We ran PBEsol on La₂AlGaO₆ (P4/mmm, no. 123) and found that its volume is 11 Å³/atom.

When WMo (R3̄m, no. 166) is calculated with PBE, the volume is 16 Å³/atom.

We ran r2SCAN on Ti₂Pt₂SiGe (P4̄m2, no. 115) (-3.6% axial strain in the [100] direction) and found that its volume is 17 Å³/atom.

When GaInAs2 (P3m1) is calculated with revPBE, the volume is 27 Å³/atom.

We ran PBEsol on Ga₅AlAs₅P (P3m1, no. 156) and found that its volume is 22 Å³/atom.

In the lab, AlN (P63mc) shows a volume of 10.43 Å³/atom (diffraction). We ran PET-OMat-S (machine-learned potential) on aluminum nitride (P6̄m2, no. 187) and found that its volume is 9 Å³/atom.

When ZrTaNb₂N₄ (P3m1, no. 156) (+2.4% (0001) biaxial strain) is calculated with SevenNet-l3i5 (machine-learned potential), the volume is 11 Å³/atom.

When HgCdSe2 (P3m1) (at 4 GPa) is calculated with MS2, the volume is 27 Å³/atom.

We ran optB88-vdW on WMoTe₄ (P6̄m2, no. 187) (+3% (0001) biaxial strain) and found that its volume is 28 Å³/atom.

We ran SevenNet-l3i5 (machine-learned potential) on CoPtNi (P3m1) and found that its volume is 13 Å³/atom.

We ran PBE on MgZn4CdO6 (P3m1) (-0.8% biaxial strain in the (0001) plane) and found that its volume is 13 Å³/atom.

Measurements on ZrN (Fm-3m) at ambient pressure find a volume of 11.99 Å³/atom (diffraction). We ran PBE on rock-salt ZrN (Fm-3m) (at 4 GPa) and found that its volume is 12 Å³/atom.

We ran PBE+D3(BJ) on CuSn5O6 (P4mm) and found that its volume is 17 Å³/atom.

We ran PBE on NaAsSSe (R3m, no. 160) and found that its volume is 22 Å³/atom.

We ran PBE on Li₂ScTaRh₄ (R3̄m, no. 166) and found that its volume is 15 Å³/atom.

When unstrained AgCrSe2 (R3m) is measured, the volume is 20.74 Å³/atom (300 K, diffraction). When silver chromium diselenide (R3m, no. 160) (-0.5% (0001) biaxial strain) is calculated with PBE+U, the volume is 22 Å³/atom.